1. 3C-SiC in F-43m, (110) surface, 18.6 Å film, hydrogen-capped: HSE06 hybrid DFT calculated smallest direct gap 2.552 eV [expt.: bulk SiC (cubic, F-43m): smallest direct gap 6.0 eV (300 K)]
2. portlandite CaH2O2: DFT-LDA calculated smallest direct gap 4.101 eV
3. MoSeTe in P-3m1, freestanding sheet, 3-layer-thick film: HSE06@PBE calculated smallest direct gap 1.852 eV
4. ordered Mg0.5Zn0.5O(11-20) surface in P3m1, 4.9 Å thick film: DFT (PBEsol) calculated smallest direct gap 2.250 eV [expt.: Mg0.5Zn0.5O (alloy, P63mc): band gap 4.5 eV (film)]
5. Hf2SSe2Te in Pm, freestanding sheet, 2-layer-thick film: r²SCAN+rVV10 calculated smallest direct gap 0.441 eV
6. corundum-type In2O3: DFT (PBE) calculated smallest direct gap 1.298 eV [expt.: In2O3 (cubic, Ia-3): band gap 2.8 eV]
7. ordered GaSe0.5S0.5 in P63mc, freestanding sheet, 2-layer-thick film: r²SCAN+D3(BJ) calculated smallest direct gap 2.321 eV
8. CsCl, (110) thin film, thickness ≈ 14 Å, Br substituted for the outermost Cl: PBE0+D3(BJ)-ATM calculated smallest direct gap 5.796 eV
9. Si in C2/m, (110) surface, 10.2 Å film, hydrogen-capped: HSE06@PBE calculated smallest direct gap 2.363 eV [expt.: bulk Si (Fd-3m): smallest direct gap 3.4 eV (298 K, at Γ)]
10. InP(110) surface, 10.4 Å thick film: DFT (PBE) calculated smallest direct gap 1.051 eV [expt.: bulk InP (zincblende, F-43m): band gap 1.34 eV (300 K, direct)]
11. InGaPSb(11-20) surface in R3m, 8.6 Å thick film: PBE+D3 calculated smallest direct gap 0.864 eV
12. ordered MoTe1.5S0.5 in Cm: HSE06@PBE calculated smallest direct gap 1.356 eV
13. c-BP(110) surface, 9.6 Å thick film: DFT (PBEsol) calculated smallest direct gap 1.460 eV [expt.: BP (F-43m): smallest direct gap 4.25 eV (film, photo- and electroreflectance)]
14. zincblende SnC(110) surface, 7.2 Å thick hydrogen-passivated film: DFT (PBEsol) calculated smallest direct gap 2.214 eV
15. Zn5S2Se2Te(100) surface in I-4m2, 8.1 Å thick film: DFT (PBE) calculated smallest direct gap 1.497 eV
16. Ta2O5 in Cmmm, (010) surface, 19.7 Å film: PBE0@PBE calculated smallest direct gap 4.410 eV [expt.: bulk Ta2O5 (Amm2): band gap 4.0 eV (powder, diffuse reflectance)]